crystal	lab value	theory	V/N [Å3/atom]
greenockite (cadmium sulphide)	volume 25.12 Å³/atom (diffraction)	GGA-PBE	26.3